crystal  space group  system  functional  remark  result  measured
AlN(10-10), with one F on each top Al and one H on each top N, after replacing 3.2 N per nm² by 3 F each  -  removal of one surface atom as AlF3(g), 0.93 nm² surface cell  HSE06//r2SCAN+rVV10  not checked against measurements; a rebuilt layer, which a real surface needn't reach; an upper bound  removal energy (at the easiest site found, with any ligands taken from the surface) 1.60 eV  -
alpha-quartz SiO$_{2}$  P3$_{2}$21, trigonal  Ge–H defect pair (Ge$_{\mathrm{Si}}$–H$_{\mathrm{i}}$), charge 0, spin 1/2, about C1 symmetry, nucleus: O with 1 Si at 1.62 Å and 1 Ge at 1.76 Å, 1.76 Å from the atom with the most spin  HSE06  this charge is never the stable one  net p spin on the atom (in its PAW sphere) 0.099 electrons  -
gas-phase dipolar dissociation e⁻ + AuI → Au⁺ + I⁻ + e⁻  -  -  CCSD(T)//ωB97X-D3(BJ)  not checked against measurements; includes a large, rough spin-orbit shift  thermochemical threshold energy at 0 K 8.53 eV  -
tetragonal IrLaGe  I4$_{1}$md, tetragonal  r2SCAN-optimized geometry  r2SCAN+SOC + Boltzmann transport with a constant mean free path  the same calculation in r2SCAN missed its lab check  apparent carrier density from the size of the mean Hall coefficient at 295 K 1.36 ×10²² cm⁻³; Hall mobility at 295 K per nm of mean free path 1.33 cm²/(V s)  -
gas-phase reaction SbH2(OiPr) → SbH2(OH) + propene  -  -  transition-state theory on CCSD(T)//PBE0-D3(BJ)  not checked against measurements  log10 of the high-pressure rate constant in s⁻¹ (200 °C) -14.3; log10 of the high-pressure rate constant in s⁻¹ (300 °C) -9.4; log10 of the high-pressure rate constant in s⁻¹ (400 °C) -5.9  -
wurtzite AlN containing 27.1 at.% scandium relative to total cations  -  cell and ions relaxed to zero stress, single Al$_{35}$Sc$_{13}$N$_{48}$ SQS cell  r2SCAN+rVV10  -  static permittivity perpendicular to c (at fixed strain) 9.13; static permittivity along c (at fixed strain) 12.06  -
amorphous multicomponent oxide with In, Ga and Zn cations in a mole ratio of 4:1:1  -  O atom (bonded to 3 In and 1 Zn; 2.57 Å from the defect) at interstitial H (charge -1; as H on metal; nearest metals In at 1.8 Å, In at 2.0 Å, In at 2.9 Å, In at 3.0 Å and Ga at 3.0 Å)  r2SCAN  not checked against measurements; a learned potential made the glass; usually not the lowest form at this charge; without the cell's charged background, about 0.2 eV higher per unit of positive charge; with the core hole its sign may differ  initial-state O 1s binding-energy shift (relative to its element's mean in the defect-free film) -0.15 eV; initial-state O 1s binding-energy shift (relative to the same atom without the defect) -0.08 eV  -
gaseous ZrOF2  -  name: difluorooxozirconium  ωB97M-V without VV10//ωB97X-D3(BJ)  not checked against measurements  mean static electronic polarizability 5.28 Å³  -
H-capped InP(001)-2×2  -  reaction GaCH3(g) → GaCH3* (adsorption of a growth species), 1 H atom per dimer, A$_{cell}$ = 1.39 nm²  rev-vdW-DF2//r2SCAN+rVV10  not checked against measurements  adsorption energy (negative if bound) -0.81 eV  -
NH$_{2}$/OH/NH-terminated amorphous Si$_{2}$N$_{2}$O (1.7, 3.4 and 3.4 groups/nm², respectively)  -  reaction O-H* + SiCl4 → O-SiCl3* + HCl, 1.18 nm² supercell  optB88-vdW//r2SCAN+rVV10  r2SCAN+rVV10 missed its lab check on barriers; its edge-sharing tetrahedra may be unusually reactive; one patch of a glass that a learned potential made; the slab has a lower form  activation barrier (from the adsorbed state) 0.53 eV; transition-state energy (relative to the separated reactants) -0.03 eV  -
the gas-phase dissociation Mo(NMe2)2 → Mo(NMe2) + NMe2  -  -  PBE0-D3(BJ)//ωB97X-D3(BJ)  not checked against measurements  bond dissociation energy at 0 K 3.09 eV  -
LaRhGe2  Cmcm  r2SCAN structure, axes c < a < b  HSE06  -  ballistic conductance per area (across the (001) plane) 0.641 ×10¹⁵ S/m²; ballistic conductance per area (across the (100) plane) 0.555 ×10¹⁵ S/m²; ballistic conductance per area (across the (010) plane) 0.259 ×10¹⁵ S/m²; ballistic conductance per area (across the (110) plane) 0.544 ×10¹⁵ S/m²; ballistic conductance per area (across the (101) plane) 0.595 ×10¹⁵ S/m²; ballistic conductance per area (across the (011) plane) 0.626 ×10¹⁵ S/m²  -
[Ge(H$_{2}$O)$_{4}$]2+ in water  -  distorted seesaw, singlet  B3LYP-D4/C-PCM with no outer waters  -  shortest bond length from Ge to water 2.044 Å; longest bond length from Ge to water 2.273 Å  -
hexagonal Sc$_{5}$Ge$_{3}$  P6$_{3}$/mcm, hexagonal  r2SCAN-optimized geometry  r2SCAN  -  mean Fermi velocity 2.13 ×10⁵ m/s  -
bare NiSi(010), in the setting Pnma, whose b is the shortest axis  -  surface Si atom (bonded to 4 Ni and Si, and to Se of the adsorbate; 0.1 Å above the adsorbate-free surface's top heavy atom) beside reacted H2Se (split into Se (on Ni and Si) and 2 × H (on Si)), coverage 0.89 per nm²  r2SCAN ΔSCF on r2SCAN+rVV10 geometries  its lab check passed, but had no case like this; the thin slab distorts; the surface is metastable, as it has a lower form; other products may be lower  core-level Si 2p3/2 binding energy (from the Fermi level, calibrated to one measured line) 99.58 eV; core-level Si 2p3/2 binding-energy shift (relative to the substrate's own line) 0.02 eV; initial-state part of the Si 2p3/2 shift (relative to the substrate's own line) 0.09 eV; final-state (screening) part of the Si 2p3/2 shift (relative to the substrate's own line) -0.07 eV  -
amorphous In-Ga oxide (In:Ga = 1:2)  -  Ga atom (bonded to 4 O at 1.84 to 1.87 Å), defect-free, quenched sample 1  HSE06 on r2SCAN geometries  such values missed their lab check; a learned potential made the glass  quadrupole coupling C_Q of ⁷¹Ga -20.0 MHz  -
tetragonal Al$_{2}$Cu  I4/mcm, tetragonal  interstitial Br (Br$_{\mathrm{i}}$), in equilibrium with HBr and H$_{2}$ at 1 bar each, compound phases excluded  RPBE on rescaled r2SCAN geometries  not checked against measurements; the small cell strains the interstitial, raising its energy  log10 of the solubility in Br atoms per host atom (100 °C) -45.7; log10 of the solubility in Br atoms per host atom (400 °C) -27.8; log10 of the solubility in Br atoms per host atom (800 °C) -19.4  -
Mg-doped monoclinic Hf$_{0.5}$Zr$_{0.5}$O$_{2}$ (P21/c) with Mg on 3.12% of cation sites and charge-compensating vacancies on 1.56% of O sites  -  Zr$_{16}$Hf$_{15}$MgO$_{63}$ SQS supercell, one configuration, matched to the polar phase's (111) plane at +1% biaxial strain, own lowest-energy orientation  PBEsol  not checked against measurements  energy relative to the polar Pca21 film 17.8 meV per formula unit  -
gas-phase electron-impact dissociative ionization CrO$_{2}$Cl$_{2}$ + e⁻ → Cl⁺ + CrO$_{2}$Cl + 2e⁻  -  -  r2SCAN-D4//ωB97X-D3(BJ)  not checked against measurements; the double hybrid and the other functionals disagree  thermochemical threshold energy at 0 K 16.44 eV  -
Ru(0001) with 4.0 Cl per nm² on its terrace  -  etch step *RuO + *Cl → RuOCl(g) (the Ru is an adatom, and takes Cl from the terrace), 1.01 nm² cell  rev-vdW-DF2//r2SCAN+rVV10  not checked against measurements; a structure isn't fully relaxed; its electronic state is in doubt; the open-shell product is less sure  reaction energy (to the separated products) 5.21 eV; desorption energy of the gaseous product (from its lowest adsorbed form found) 5.66 eV  -
tetragonal ZrAl$_{3}$  I4/mmm, tetragonal  Ru-for-Al substitution (Ru$_{\mathrm{Al}}$), Al sublattice 4d, Strukturbericht D0_23  PBEsol + defect scattering theory  not checked against measurements  residual resistivity in the dilute limit (averaged over directions) 62.6 μΩ cm per at.%  -
Si  Fd-3m  twin lamella three spacings thick on (111), both faces together  LDA on r2SCAN geometries  not checked against measurements  fault energy 15.8 mJ/m²  -
a free-standing (010) film of 6 cation layers cut from antipolar orthorhombic (Pbca) HfO2  -  indexed on a 10.0 × 5.2 × 5.0 Å cell, with 2 H2O taken up on each face per 50 Å² cell  one-shot HSE06 on r2SCAN+rVV10 orbitals and geometries  this method missed its lab check; sensitive to the arrangement of H; the k-mesh can miss a band edge  ionisation energy (from the bulk band edge, mean of both faces) 7.97 eV  -
gas-phase dissociative ionization e⁻ + LaCl3(SMe2) → LaCl3⁺ + Me2S + 2 e⁻  -  -  B2GP-PLYP-D3(BJ)//ωB97X-D3(BJ)  not checked against measurements  thermochemical threshold energy at 0 K 11.35 eV  -
ZnMe2 adsorbed on hydroxylated wurtzite ZnO(10-10), with 3.0 terminal OH, 3.0 bridging OH and 3.0 H2O per nm²  -  molecular adsorbate, areal density 0.75 nm⁻²  r2SCAN+rVV10  -  net Bader charge on the adsorbate -0.01 e; vacuum level shift on adsorption 0.35 eV  -
rearranged form of amorphous Si3N4 with F and NH, after replacing 1.7 N per nm² by 3 F each  -  1.16 nm² surface cell  r2SCAN+rVV10  a rebuilt layer, which a real surface needn't reach; from a provisional projection; one patch of a glass that a learned potential made  mean F-Si ICOHP (added F bonded to 1 Si) -9.06 eV; mean F-Si bond order ICOBI (added F bonded to 1 Si) 0.68  -
InAs (F-43m) at a substitutional Se doping level of 6.6×10²⁰ cm⁻³ (As-site dopant fraction x = 3.7%)  -  non-SOC calculation, ordered array of charge-neutral dopants, undoped r2SCAN+rVV10 cell parameters  r2SCAN  not checked against measurements  Fermi level above the conduction band edge (undoped host with as many electrons in rigid bands) 1.344 eV; density of states at the Fermi level (undoped host with as many electrons in rigid bands) 3.5e+21 per eV per cm³  -
Cl at the Σ5 (310)[001] symmetric tilt grain boundary in bcc Mo  -  1.27 solute atoms per nm²  r2SCAN  this method missed its lab check  segregation energy from its most stable site in bulk Mo (negative if bound) (most stable site) -1.80 eV  -
dissociative electron attachment to gas-phase YH$_{2}$(NH$_{2}$) yielding H⁻ and YH(NH$_{2}$)  -  -  PBE0-D3(BJ)//ωB97X-D3(BJ)  not checked against measurements  thermochemical threshold energy at 0 K 2.32 eV  -
dissociative ionization of gaseous InBr$_{3}$(CO) to InBr$_{3}$⁺ + CO + 2e⁻ by electron impact  -  -  ωB97M-V//ωB97X-D3(BJ)  not checked against measurements  thermochemical threshold energy at 0 K 10.47 eV  -
cubic RuLu  Pm$\bar{3}$m, cubic  -  RPBE  -  lattice constant a 3.3707 Å  a = 3.329 Å (diffraction)
gaseous Ru(dmpd)  -  name: (2,4-dimethylpentadienyl)ruthenium  B2GP-PLYP-D3(BJ)//ωB97X-D3(BJ)  not checked against measurements  vertical ionization energy 5.64 eV; adiabatic ionization energy 5.45 eV; vertical electron affinity 0.38 eV; adiabatic electron affinity 0.62 eV; anion vertical detachment energy 0.70 eV  -